Compound, Space group, System, Functional, Remark, Vacuum work function [eV], expt.
NiFe, -, "(110)-oriented slab, t_film ≈ 9 Å, surface ∥ parent {100}_cubic", GGA-PBEsol, -, 4.7, -
titanium monosilicide, -, "(010)-oriented slab, ~7 Å thick, outermost Si replaced by Cu", r²SCAN, doubtful, 4.1, -
Bi2Sb4Te9, -, "neutral antimony-on-tellurium antisite (Sb_Te) (site 3 of 9) in a sheet, periodic cell with 30 atoms", r²SCAN, -, 5.2, -
delta′-dititanium nitride(1 1 0) surface, -, t_film = 7.3 Å, GGA-PBEsol, -, 3.4, -
FeSb2, -, "(010) film, about 10 Å thick, with P for the outermost Sb", revPBE, -, 4.5, -
barium diazenide(0 1 0) surface, No. 15, t_film = 6.5 Å, GGA-PBEsol, -, 2.0, -
FeRu, Fd-3m, "(001) surface, 7.3 Å film", optB88-vdW, not the ground state, 4.5, -
W2Mo, -, "(001)-oriented slab, ~14 Å thick, outermost W replaced by Ta", r²SCAN, -, 4.1, -
TaVO4(1 0 0) surface, No. 65, t_film = 9.8 Å, vdW-DF, -, 4.2, -
L11 PtCu, R-3m, "(11-20) surface, 9.6 Å film", AM05, -, 4.9, -
AuCuSn2(11-20) surface, No. 149, t_film = 3.7 Å, LDA, -, 4.6, -
FeNiB2(0 1 0) surface, No. 11, t_film = 6.0 Å, GGA-PBEsol, -, 5.3, -
indium monoantimonide, -, "(110)-oriented slab, ~9 Å thick, outermost Sb replaced by N", GGA-PBE, -, 4.5, -
Ni2AuSn, -, "(110)-oriented slab, ~9 Å thick", GGA-PBEsol, -, 4.9, -
TiVSi4(0 0 1) surface, No. 13, t_film = 8.7 Å, MS2, -, 4.7, -
CoFe(10-10) surface, No. 166, t_film = 5.7 Å, GGA-PBEsol, -, 4.6, -
rutile iridium(IV) oxide(1 1 0) surface, -, t_film = 16.0 Å, GGA-PBE, -, 6.0, -
NbNiAl2(1 0 0) surface, No. 119, t_film = 5.7 Å, GGA-PBE, -, 4.2, -
titanium, -, "(001)-oriented slab, ~12 Å thick", GGA-PBE, -, 4.0, -
1T-tantalum(IV) selenide, -, "free-standing 2D crystal, 1L nanosheet", optB88-vdW, -, 4.9, "TaSe2 (P63/mmc): work function = 5.5 eV (film, 4 layers, in-situ ultraviolet photoemission)"
rhombohedral copper scandium oxide(10-10) surface, -, t_film = 3.7 Å, GGA-PBEsol, -, 4.5, -
ScAg2(0 0 1) surface, No. 139, t_film = 13.5 Å, GGA-PBE, -, 4.4, -
WCu, P4/mmm, "(110) surface, 7.5 Å film", GGA-PBEsol, -, 4.5, -
AgCrTe2(11-20) surface, No. 164, t_film = 6.3 Å, AM05, -, 4.7, -